DFT results

PBE run on trigonal Al6 As3 N1 P2 in #157 finished: bulk modulus = 84 GPa
LDA run on trigonal Hf1 Mo3 N6 Nb2 in #156, under uniaxial strain of +3% in the [1-100] direction finished: calculated band gap = 0.00 eV
PBE run on hexagonal Cu1 Ni1 in #194 (remark: doubtful) finished: density of states within about 0.2 eV of the Fermi level = 0.851 states/eV per atom
GLLB-SC run on cubic magnesium germanide, 3 GPa finished: electron effective mass = 0.24 electron masses; vs measured: Mg2Ge (Fm-3m) at ambient pressure: electron mass = 0.18 m_e
PBEsol run on monoclinic Co3 Li1 O6 in #12, +1% (001) biaxial strain finished: magnetic moment = 0.20 μB per atom
PBEsol run on NaSbF6 in Fm-3m, +1.6% uniaxial strain along [110] finished: mean electronic relative permittivity = 1.749, long-wavelength refractive index (mean over directions) = 1.323, lowest optical phonon at the zone centre (negative if imaginary) = -29.64 cm⁻¹
PBEsol run on Cu3Se2 in P-421m, +2.25% biaxial strain in the (001) plane finished: density of states within about 0.2 eV of the Fermi level = 0.831 states/eV per atom, energy relative to the unstrained cell = 3.750 meV/atom, mean in-plane stress, positive in tension = 1.681 GPa
PBE+U run on Ni5ReO8 in Cm finished: volume = 11.1 Å³ per atom
GFN1-xTB (tight binding) run on orthorhombic ordered Sn0.125Si0.375Ge0.5 in #38, +1.2% (010) biaxial strain finished: volume = 24.5 Å³ per atom
PBE run on Ga2NAs in P3m1 finished: volume = 17.4 Å³ per atom
PBEsol run on cubic Ge1 N8 Si4 Zr1 in #216 (remark: without LO-TO splitting) finished: highest zone-center phonon = 1020 cm⁻¹
PET-OMat-S (machine-learned potential) run on cubic Fe1 Mn2 Sn1 in #225 finished: formation energy = 0.09 eV per atom
PBE run on trigonal Ge1 Sn2 Te3 in #164, +2% (11-20) biaxial strain, out-of-plane dimension fixed (remark: doubtful) finished: energy relative to the unstrained cell = 7.860 meV/atom
PET-MAD-S 1.6 (machine-learned potential) run on cubic ordered Sn0.375Si0.125Ge0.5 in #215 finished: shear modulus (Hill average) = 29.22 GPa, Young's modulus (Hill average) = 74.42 GPa, elastic constant C11 = 82.57 GPa, elastic constant C12 = 40.88 GPa, elastic constant C44 = 36.64 GPa
WC run on tetragonal Ga1 In2 Lu1 in #123, under uniaxial strain of +0.8% in the [100] direction finished: density of states within about 0.2 eV of the Fermi level = 0.397 states/eV per atom, mean Fermi velocity = 7.457 10⁵ m/s
RPBE run on orthorhombic Co5 Ga2 Ge2 Pd3 in #25, 4.5 GPa finished: magnetic moment = 0.29 μB per atom
WC run on ZrVN2 in R-3m, on the lattice of ZrTiN2 finished: density of states within about 0.2 eV of the Fermi level = 0.524 states/eV per atom, mean Fermi velocity = 4.426 10⁵ m/s
PBE+D3(BJ) run on orthorhombic ordered Cd0.5Zn0.5SnO2 in #25, 6 GPa finished: volume = 14.5 Å³ per atom
GFN1-xTB (tight binding) run on Sn5Si7 in Cm, +2% biaxial strain in the (001) plane finished: volume = 26.4 Å³ per atom
LAK run on tetragonal Cu1 Ga5 Se8 in #111, lattice fixed to that of CuIn5Se8 finished: calculated smallest direct gap = 0.620 eV
SevenNet-0 (machine-learned potential) run on trigonal ordered Ga0.75Al0.25As in #156 finished: volume = 23.7 Å³ per atom
PBE run on In2Ge2O5 in P-3m1 finished: electron effective mass = 0.17 electron masses
r2SCAN run on tetragonal ordered K0.5NaLi0.5O in #107 finished: volume = 16.1 Å³ per atom
PBE run on MnFe2Ge in Fm-3m (remark: not the ground state) finished: density of states within about 0.2 eV of the Fermi level = 1.036 states/eV per atom, mean Fermi velocity = 1.345 10⁵ m/s, spin polarisation near the Fermi level = 94.29 %, largest spin moment on one atom = 2.539 μB
HSE06@PBE run on orthorhombic ordered In0.75Al0.125Ga0.125S in #38, +2.4% (010) biaxial strain finished: calculated band gap = 1.34 eV
PBEsol run on β-quartz germania (remark: doubtful) finished: hole mass (harmonic mean over directions) = 3.089 m_e
revTPSS run on TaNbO4 in Cmmm finished: density of states within about 0.2 eV of the Fermi level = 0.453 states/eV per atom
r2SCAN run on trigonal Co1 Fe1 Ni1 in #156, applied [0001]–[1-100] shear of +2.4% finished: magnetic moment = 1.79 μB per atom; vs measured: unstrained Fe0.333Co0.333Ni0.333 (alloy, Fm-3m): saturation moment per atom = 1.702 μB (5 K, SQUID magnetometry)
PBE run on trigonal La3 Lu1 O6 in #156 finished: electron effective mass = 1.71 electron masses
PBEsol run on zinc-blende aluminum arsenide (remark: without LO-TO splitting) finished: highest zone-center phonon = 354 cm⁻¹; vs measured: highest zone-centre phonon = 363 cm⁻¹ (zinc blende, Raman)
PBE run on tetragonal ordered In0.5Ga0.5P0.5As0.5 in #115, -1.2% (110) biaxial strain finished: lowest optical phonon at the zone centre (negative if imaginary) = 52.22 cm⁻¹
r2SCAN run on orthorhombic As2 Fe1 O6 in #53 finished: magnetic moment = 0.44 μB per atom